{"formula": "ordered Ta₀.₂₅Nb₀.₇₅Fe₂", "sg": "#160", "case": "ferromagnetic", "xc": "DFT-HSE06", "total magnetic moment per atom [μ_B/atom]": 1.65}
{"formula": "perovskite strontium ferrate(IV)", "case": "-1% isotropic strain within the (001) plane", "measured": "unstrained SrFeO3 (Pm-3m): saturation moment per atom = 0.7 μB (in a saturating field, 4 K, pulsed-field magnetization along [111])", "xc": "DFT-PBEsol", "total magnetic moment per atom [μ_B/atom]": 0.69}
{"formula": "SnReS₄", "sg": "#12", "case": "at 4 GPa", "xc": "rVV10", "total magnetic moment per atom [μ_B/atom]": 0.00}
{"formula": "KNiRhCl6", "sg": "P312", "xc": "DFT (LDA)", "total magnetic moment per atom [μ_B/atom]": 0.22}
{"formula": "In₂PbFeCl₆", "sg": "#148", "case": "ε_[112̄0] = -1.6%, uniaxial", "xc": "DFT-PBEsol", "total magnetic moment per atom [μ_B/atom]": 0.40}
{"formula": "TiVO₄", "sg": "#31", "xc": "TM", "total magnetic moment per atom [μ_B/atom]": 0.17}
{"formula": "Rh₂CoAl₃", "sg": "#123", "xc": "DFT-HSE06", "total magnetic moment per atom [μ_B/atom]": 0.12}
{"formula": "RhCo₂Ir₂Al₅", "sg": "#123", "xc": "r2SCAN+SOC", "total magnetic moment per atom [μ_B/atom]": 0.07}